DFT results

We ran r²SCAN on rhombohedral Y3La5Sb8 (R-3m, No. 166) and found that its lattice constant a is 9.102 Å, its c-axis lattice parameter is 22.26 Å, its ρ_calc is 6.037 g/cm³, its mean nearest-neighbour (NN) spacing is 3.189 Å, its minimum distance from La to its nearest neighbors is 3.217 Å and its largest La–ligand distance in the first coordination shell is 3.273 Å.

We ran r²SCAN on orthorhombic RuCrV6 (Cmmm, No. 65) (at a pressure of 20 GPa) and found that its largest Ru–ligand distance in the first coordination shell is 2.513 Å and its ΔV/V0 is -7.283 %.

We ran HSE06 on rhombohedral Al4AgCo2Ir (R-3m, No. 166) and found that its electronic density of states near the Fermi level (within about 0.2 eV) is 0.497 states/eV per atom.

When C22H12O4 (P-1) is calculated with r2SCAN+D3(BJ), the E_form is -0.14 eV/atom.

When cubic GaHf3C (Pm-3m, No. 221) is calculated with LDA, the electronic density of states near the Fermi level (within about 0.2 eV) is 0.441 states/eV per atom, the G_VRH is 82.96 GPa, the polycrystalline Young's modulus (Hill) is 213.9 GPa, the elastic constant C11 is 337.7 GPa, the elastic constant C12 is 84.51 GPa and the elastic constant C44 is 62.13 GPa.

We ran PBEsol+DMFT on tetragonal InZnCo2Ir2Hf2 (P-4m2, No. 115) and found that its theoretical bandgap energy is 0.00 eV.

When cubic Ni2La2O7 (Fd-3m, No. 227) is calculated with PBEsol (remark: without LO-TO splitting), the ω_max(Γ) is 576 cm⁻¹.

When tetragonal GaCd2LiTe4 (I-4, No. 82) is calculated with HSE06, the volume is 32.4 A^3/atom.

We ran GW (G0W0@r2SCAN) on hexagonal Ba3As2Sb (P-62m, No. 189) (ε_biax = -3.6% in the (10-10) plane, all other strains zero) and found that its theoretical lowest direct bandgap is 1.256 eV.

We ran r²SCAN on tetragonal Fe3V (I4/mmm, No. 139) (keeping the VPt3 lattice) (remark: doubtful) and found that its elastic constant C33 is 10.85 GPa, its elastic constant C44 is -98.77 GPa and its largest on-site spin moment is 3.005 μ_B.

When trigonal Mn2Li14O9 (P-3, No. 147) ((0001) plane strained biaxially by +1%) is calculated with HISS, the largest on-site spin moment is 4.127 μ_B, the strain energy per atom is 0.859 meV per atom and the average of the two in-plane principal stresses (tension taken as positive) is 1.474 GPa.

When tetragonal MoV3C4 (P4/mmm, No. 123) is calculated with GFN1-xTB (tight binding), the min. optical phonon freq. at Γ (imag. as negative) is 115.9 cm⁻¹.

We ran PBEsol on tetragonal PtSrGe3 (I4mm, No. 107) and found that its electronic density of states near the Fermi level (within about 0.2 eV) is 0.326 states/eV per atom.

When K3Na6SbAs2O12 (I222) is calculated with r²SCAN, the E_form is -1.87 eV/atom.

When rhombohedral Cu3Se2 (R32, No. 155) ((0001) plane strained biaxially by +3.6%) is calculated with r²SCAN, the lattice constant a is 6.487 Å, the c-axis lattice parameter is 7.137 Å, the ρ_calc is 6.676 g/cm³, the mean nearest-neighbour (NN) spacing is 2.493 Å, the minimum distance from Se to its nearest neighbors is 2.493 Å and the largest Se–ligand distance in the first coordination shell is 2.524 Å. As measured, unstrained Cu3Se2 (umangite, P-421m) has a density of 6.604 g/cm³ (X-ray density).

When triclinic C20H16 (P-1, No. 2) (at a pressure of 1.5 GPa) is calculated with r2SCAN+D3(BJ) (remark: doubtful: the cell isn't fully relaxed), the volume is 8.2 A^3/atom. When C20H16 (P-1) at ambient pressure is measured, the volume is 9.36 Å³/atom (143 K, diffraction).

When HfZr3Co4Ni4In4 (P-43m) is calculated with PBEsol+SOC, the electronic density of states near the Fermi level (within about 0.4 eV) is 0.825 states/eV per atom, the largest on-site spin moment is 0.665 μ_B and the largest magnitude of the atomic orbital moment μL is 0.046 μ_B.

When tetragonal W5Ti4 (I4/mmm, No. 139) (+1.2% uniaxial deformation along [100]) is calculated with r²SCAN, the volume is 16.2 A^3/atom.

When C10H10Cl2CdN6O2 (P-1) is calculated with rVV10, the E_form is -0.34 eV/atom.

When Ti3Rh6SnPb2 (Immm) (on the lattice of Ti3Rh6SnGe2) is calculated with HSE06, the theoretical bandgap energy is 0.00 eV.

We ran r²SCAN on tetragonal Bi3Ag4Zn4Sb (I4mm, No. 107) (remark: doubtful: it relaxed to a cell whose proportions differ from the given one's by over 8%) and found that its volume is 21.4 A^3/atom.

When pyrochlore Ru2Lu2O7 is calculated with rSCAN (remark: doubtful: it includes the strain energy of another functional's geometry), the E_form is -2.46 eV/atom.

When a sheet of Sn2SeTe is calculated with HSE06, the theoretical lowest direct bandgap is 0.906 eV.

We ran r²SCAN on orthorhombic Al6NiIrTi4 (Imm2, No. 44) and found that its electronic density of states near the Fermi level (within about 0.4 eV) is 0.644 states/eV per atom.

We ran PBEsol on trigonal Ga2In4P3As3 (P3m1, No. 156) and found that its elastic constant C44 is 28.45 GPa, its VRH Poisson's ratio is 0.285, its Vickers hardness (empirical model) is 4.825 GPa, its vL (polycrystal) is 4.573 km s⁻¹, its polycrystalline shear wave velocity is 2.507 km s⁻¹ and its Debye temperature derived from elastic moduli is 284.8 K.

When monoclinic Co2Y4Mg3 (P2/m, No. 10) (+1.5% uniaxial deformation along [100]) is calculated with MS-PBEl, the electronic density of states near the Fermi level (within about 0.2 eV) is 0.779 states/eV per atom.

We ran r²SCAN on tetragonal FeV4S4 (I4/m, No. 87) and found that its volume is 13.9 A^3/atom.

We ran MACE-MPA-0 (machine-learned potential) on cubic Fe3Ge (Pm-3m, No. 221) (-2% uniaxial deformation along [001]) and found that its strain energy per atom is 1.137 meV per atom and its uniaxial normal stress (compression negative) is -1.340 GPa.

When LuAlTa2N4O2 (Fmm2) is calculated with r²SCAN, the E_onset (α = 10 μm⁻¹) is 2.298 eV, the reflectivity R(λ = 589 nm) is 28.37 %, the n at 589 nm is 3.229, the k at 589 nm is 0.384, the n at 193 nm is 1.978 and the k at 193 nm is 1.618.

When Cd3BeS2Te2 (Pm) is calculated with PBEsol, the harmonic average of the effective mass of holes over crystal directions is 0.226 m_e.

We ran PBEsol on tetragonal Al2CuNSe2 (I-4m2, No. 119) and found that its E_form is -0.69 eV/atom.

When tetragonal Co4N3 (I4/mmm, No. 139) is calculated with PBEsol, the theoretical bandgap energy is 0.00 eV.